{"compound": "Cs2TaOI4Br", "space_group": "I4mm", "method": "r2SCAN", "remark": "doubtful", "directionally averaged hole effective mass (harmonic mean) [m_e]": 0.807}
{"compound": "Ba3Si5", "space_group": "P-62m", "method": "PET-OMAD-S (machine-learned potential)", "VRH shear modulus G [GPa]": 29.84, "Hill-averaged Young's modulus [GPa]": 72.32, "elastic stiffness constant C11 [GPa]": 83.73, "elastic stiffness constant C12 [GPa]": 19.24, "elastic stiffness constant C13 [GPa]": 26.28, "elastic stiffness constant C33 [GPa]": 66.14}
{"compound": "ZrNbB4", "space_group": "Pmma", "system": "2 + 2 superlattice", "method": "HSE06", "density of electronic states g(E) within roughly 0.4 eV on either side of the Fermi level [states/eV per atom]": 0.233}
{"compound": "SbF3", "space_group": "Ama2", "system": "at 1.5 GPa", "method": "HSE06+D3", "lowest ω_opt(Γ) (< 0 if imaginary) [1/cm]": 73.91}
{"compound": "YNiIn", "space_group": "P-62m", "method": "OFR2", "density of electronic states g(E) within roughly 0.2 eV on either side of the Fermi level [states/eV per atom]": 0.790}
{"compound": "Ca5B3O9F", "space_group": "Cm", "system": "at 4 GPa", "method": "HSE06", "calculated Eg [eV]": 6.28}
{"compound": "Mg3Ti2", "space_group": "R-3m", "method": "TM", "density of electronic states g(E) within roughly 0.2 eV on either side of the Fermi level [states/eV per atom]": 0.704}
{"compound": "MgBi2F8", "space_group": "C2/m", "method": "r2SCAN", "calculated min. direct gap [eV]": 5.695}
{"compound": "Ca2Ge4As3P", "space_group": "Pm", "method": "r2SCAN+rVV10", "calculated Eg [eV]": 0.00}
{"compound": "LaCd2", "space_group": "Fd-3m", "method": "PET-OMat-S (machine-learned potential)", "B0 [GPa]": 50}
{"compound": "KZrF5", "space_group": "Immm", "system": "(001)-plane biaxial strain: -1.5%, cell clamped out of plane", "method": "PBEsol", "remark": "without LO-TO splitting", "highest Γ-point phonon frequency [1/cm]": 593}
{"compound": "HfO2", "space_group": "Pbcn", "lab value": "HfO2 (monoclinic, P21/c): formation enthalpy = -1144.7 kJ/mol (298 K)", "method": "r2SCAN+D3(BJ)-ATM", "remark": "doubtful: it includes the strain energy of another functional's geometry", "formation enthalpy [eV per atom]": -3.80}
{"compound": "PdCoO2 delafossite", "system": "[11-20]–[1-100] shear strain: +2.4%", "lab value": "unstrained PdCoO2 (delafossite, R-3m): band gap = 0 eV (metallic, no gap)", "method": "r2SCAN", "calculated Eg [eV]": 0.00}
{"compound": "Cd7S4TeSe2", "space_group": "Cm", "method": "HSE06", "calculated min. direct gap [eV]": 1.228}
{"compound": "TiNbAu", "space_group": "P4/nmm", "system": "at 16 GPa", "method": "LDA", "density of electronic states g(E) within roughly 0.2 eV on either side of the Fermi level [states/eV per atom]": 0.840}
{"compound": "epsilon-FeSi-type NiSi", "system": "+1.2% uniaxial deformation along [001]", "method": "HSE06", "lowest ω_opt(Γ) (< 0 if imaginary) [1/cm]": 86.93}
{"compound": "WNi3", "space_group": "Pm-3m", "method": "PBEsol", "density of electronic states g(E) within roughly 0.2 eV on either side of the Fermi level [states/eV per atom]": 1.615, "mean carrier speed at the Fermi energy [10⁵ m/s]": 1.790, "spin polarization around the Fermi energy [%]": 30.41, "VRH shear modulus G [GPa]": 68.36, "Hill-averaged Young's modulus [GPa]": 188.7, "elastic stiffness constant C11 [GPa]": 324.3}
{"compound": "Sc2SiGeTe6", "space_group": "R3", "method": "LDA", "V/N [Å³/atom]": 29.0}
{"compound": "MgInGa4S8", "space_group": "F-43m", "method": "HSE06", "calculated Eg [eV]": 0.00}
{"compound": "V4NiPd", "space_group": "Cmmm", "system": "-3% biaxial strain parallel to (001)", "method": "r2SCAN", "V/N [Å³/atom]": 12.8}
{"compound": "Na2ThSb2", "space_group": "P-3m1", "method": "PBEsol", "calculated Eg [eV]": 0.86}
{"compound": "PtPd2Cu", "space_group": "Cmmm", "method": "PBEsol", "B0 [GPa]": 218}
{"compound": "AgHg2BSe4", "space_group": "I-4", "system": "(001)-plane biaxial strain: +1.6%, cell clamped out of plane", "method": "MACE-MPA-0 (machine-learned potential)", "strain-induced change in total energy [meV atom⁻¹]": 4.185, "mean in-plane stress (negative in compression) [GPa]": 1.607}
{"compound": "RbRhSe2", "space_group": "R3m", "method": "r2SCAN", "formation enthalpy [eV per atom]": -0.84}